MoVC (space group P3m1), +0.5% biaxial strain in the (11-20) plane
functional: DFT (r2SCAN)
D(E) averaged from about 0.2 eV below to about 0.2 eV above EF: 0.480 states/eV per atom
⟨vF⟩: 4.789 10⁵ m/s
E_strained − E_unstrained: 0.976 meV/atom
⟨σ∥⟩ (tension positive): 2.844 GPa

VHfC (space group Pnma)
functional: MACE-MPA-0 (machine-learned potential)
wavenumber of the lowest-lying optical phonon at the Brillouin zone centre (negative if imaginary): 56.62 cm-1

SnZnO3 (space group R32), started as R32
functional: PW91
hole effective mass (harmonic mean over directions): 1.698 m_e

TiInScSiO7 (space group P1)
functional: MACE-MPA-0 (machine-learned potential)
V/N: 13 Å³/atom

SnZrPb2O6 (space group Amm2)
functional: DFT-PBEsol
cell parameter a: 8.170 angstrom
unit cell dimension b: 5.838 angstrom
cell length c: 5.922 angstrom
density: 8.469 g/cc
average nearest-neighbour interatomic distance: 2.101 angstrom

Zn2SnSe2Te (space group Imm2)
functional: DFT-PBEsol
formation enthalpy: -0.3 eV atom⁻¹

Sn2NiCo (space group Pmm2), +2.4% uniaxial strain along [100]
functional: MACE-MPA-0 (machine-learned potential)
remark: doubtful: it relaxed to a cell whose proportions differ from the given one's by over 8%
V/N: 17 Å³/atom

WNbO4 (space group Cmmm), +0.8% uniaxial strain along [010]
functional: PET-OMAD-S (machine-learned potential)
V/N: 11 Å³/atom

matlockite-type BaFBr (space group P4/nmm)
functional: DFT-PBEsol
static dielectric constant ε0: 9

SnAlLi5Ag (space group R3m)
functional: revPBE+D3(BJ)
theoretical bandgap energy: 0.0 eV

ScAl3O6 (space group Cm), -0.5% biaxial strain in the (100) plane
functional: rigid-ion Morse (force field)
E_strained − E_unstrained: 0.143 meV/atom
⟨σ∥⟩ (tension positive): -0.510 GPa

MoW2Ta2 (space group I4mm)
functional: PW91
theoretical bandgap energy: 0.0 eV

Al2Ti (space group Cmmm), -1.5% biaxial strain in the (001) plane
functional: DFT-PBE
V/N: 16 Å³/atom
observed: unstrained Al2Ti (Cmmm): volume 16.09 Å³/atom (diffraction)

K5SeCl3 (space group P-62m)
functional: PBE+D3(BJ)
remark: doubtful: it includes the strain energy of another functional's geometry
formation enthalpy: -1.5 eV atom⁻¹

RuIrCuAg (space group P4mm)
functional: SevenNet-l3i5 (machine-learned potential)
bulk modulus B0: 193 GPa

Sr2N (space group R-3m), -0.5% uniaxial strain along [0001]
functional: PET-OMAD-S (machine-learned potential)
V/N: 30 Å³/atom

PdGe (space group P63/mmc), started as NiAs type
functional: PET-OMat-S (machine-learned potential)
relative total energy (Pnma phase taken as zero): 73.83 meV/atom

CdZnSSe (space group P3m1), +2% biaxial strain in the (0001) plane
functional: Stillinger-Weber (force field)
V/N: 24 Å³/atom

CuZn4MgO6 (space group P3m1)
functional: MACE-MPA-0 (machine-learned potential)
elastic tensor component C44: 29.53 GPa

RePtS4 (space group P2/m)
functional: rev-vdW-DF2
average distance from the Re site to its 6 nearest neighbors: 2.397 angstrom

TaSbO5 (space group I4mm), at 4.5 GPa
functional: DFT-PBE
(V − V0)/V0: -3.686 %

AlLuO3 (space group R-3)
functional: DFT (LDA)
V/N: 11 Å³/atom

ZnSiN2 (space group R3m), +1.2% biaxial strain in the (0001) plane
functional: DFT-PBEsol
E_strained − E_unstrained: 3.653 meV/atom
⟨σ∥⟩ (tension positive): 4.724 GPa

Y2SiGeO7 (space group Cm), -3% uniaxial strain along [010]
functional: HSEsol
theoretical minimum direct band gap: 6.181 eV

AlGaAsSb (space group Pmm2)
functional: hybrid DFT (HSE06)
remark: doubtful: the step to a band edge, which was taken from another method's bands, may not hold here
theoretical minimum direct band gap: 0.911 eV

cuprite Cu2O, +2.4% biaxial strain in the (111) plane
functional: DFT-PBEsol
V/N: 13 Å³/atom
observed: unstrained Cu2O (Pn-3m): volume 12.96 Å³/atom (diffraction)

cubic CsO4Cl, +1% uniaxial strain along [110], other dimensions held
functional: DFT-PBE
average nearest-neighbour interatomic distance: 1.791 angstrom
minimum first-shell distance around Cl: 1.466 angstrom
maximum first-shell bond length around chlorine: 1.467 angstrom

beta-NaS (space group P63/mmc), +1% uniaxial strain along [0001]
functional: hybrid DFT (HSE06)
theoretical minimum direct band gap: 2.323 eV

Zn2CdMgSi2O8 (space group C2), -1% biaxial strain in the (010) plane
functional: DFT (r2SCAN)
electron effective mass m*: 0.37 m_e

SrReO3 (space group P63mc)
functional: MACE-MPA-0 (machine-learned potential)
remark: doubtful: it relaxed to a cell whose proportions differ from the given one's by over 8%; without LO-TO splitting
highest optical phonon frequency at Γ: 652 cm-1

W2V2CN3 (space group Pmm2), +2% biaxial strain in the (001) plane, other dimensions held
functional: DFT-PBEsol
D(E) averaged from about 0.2 eV below to about 0.2 eV above EF: 0.311 states/eV per atom
E_strained − E_unstrained: 20.51 meV/atom
⟨σ∥⟩ (tension positive): 17.36 GPa

L12 Co3W
functional: DFT-PBEsol
V/N: 11 Å³/atom
observed: Co3W (P63/mmc): volume 11.69 Å³/atom (diffraction)